stishovite (silicon(IV) oxide); PBE+D3; atomic volume: 7.9 A^3/atom; vs experimental value: volume 7.75 Å³/atom (diffraction)